Simulation summary

Within DFT (LDA), InGaO3 (Pna2_1, No. 33) is found to have a shear modulus of 88 GPa and a Young's modulus of 230 GPa.
The (0 1 0) facet of K2PbSnBr2Cl4 (P2_1/c, No. 14) was studied in r²SCAN+rVV10, where its surface energy equals 0.2 J/m2.
Within r²SCAN+rVV10, Mg11ZnSe12 (P3m1, No. 156) is found to have an energy above competing phases of 32 meV/atom.
In experiments on AgF (rock salt (B1), Fm-3m), the density is 7.076 g/cm³. Within rev-vdW-DF2, AgF (Cmcm, No. 63) is found to have a density of 6.86 g/cm³ and an energy above competing phases of 58 meV/atom.
Ti10BSb6 (P-31m, No. 162) was studied in DFT-r2SCAN, where its bulk modulus equals 124 GPa.
Experimentally, SnTe (NaCl type, Fm-3m) has a band gap of 0.18 eV (at L). Experimentally, SnTe (rock salt, Fm-3m) has a band gap of 0.18 eV. SnTe (Ama2, No. 40) was studied in DFT-HSE06, where its calculated least direct gap equals 1.07 eV and its calculated band gap with spin-orbit coupling equals 0.16 eV.
Na7SrAl8O15N (P1, No. 1) was studied in DFT-r2SCAN, where its shear modulus equals 46 GPa and its Young's modulus equals 117 GPa.
Hf2TaW3 (P63/mmc) was studied in DFT-r2SCAN, where its formation energy equals -0.1 eV/atom.
Within DFT-HSE06, Cu3VO4 (C2/c) is found to have a formation energy of -1.3 eV/atom.
NbPd3Te (Pmmn) was studied in DFT-r2SCAN, where its magnetic moment equals 0.0 μB/atom.
Experiment gives CaCO3 (R-3c) a formation enthalpy of -1207 kJ/mol (marble (calcite), 298 K). calcite (CaCO3) was studied in DFT-r2SCAN, where its formation energy equals -2.4 eV/atom.
Within DFT-r2SCAN, Ca9Sb2(BO3)3As (P63/mmc) is found to have a calculated band gap of 2.6 eV.
Within DFT-r2SCAN, W5Re2Ge2 (I4/mmm, No. 139) is found to have a shear modulus of 156 GPa and a Young's modulus of 395 GPa.
PbB2O4 (Pbcn) was studied in DFT-r2SCAN, where its magnetic moment equals 0.0 μB/atom.
Within DFT-PBEsol, the (211) surface of MnSi2 (I4/mmm) is found to have a surface energy of 1.6 J/m2.
Within DFT-HSE06, Ra4TiO6 (Amm2, No. 38) is found to have a calculated band gap of 3.3 eV.
Within r²SCAN+rVV10, Cs2SnGeBr6 (R3, No. 146) is found to have a volume of 36 Å³/atom.
LiAgAuTaO4 (P2/c, No. 13) was studied in DFT-HSE06, where its volume equals 13 Å³/atom.
Within r²SCAN+rVV10, Bi2PtIr2Te4 (P-3m1, No. 164) is found to have a density of 11.15 g/cm³, an energy above competing phases of 67 meV/atom, a cohesive energy of 4.33 eV/atom and a states at Fermi level of 0.56 per eV per atom.
Within DFT-r2SCAN, NaW5ReAsTe7 (P1) is found to have a volume of 25 Å³/atom.
Within DFT-r2SCAN, the (100) surface of Ba2GaSbO6 (Fm-3m) (remark: may be polar) is found to have a surface energy of 1.2 J/m2.
The (110) surface of CuInSiS4 (I-4) was studied in the study of adsorption in HSE06+D4 (starting from r²SCAN+rVV10's structures), where its adsorption energy of H by HSE06+D4 equals -0.23 eV.
The (10-12) facet of ZrMoC2 (P6_3/mmc, No. 194) was studied in DFT-r2SCAN, where its work function equals 4.5 eV.
Within DFT-r2SCAN, InWMoO4 (P1, No. 1) is found to have a formation energy of -1.7 eV/atom.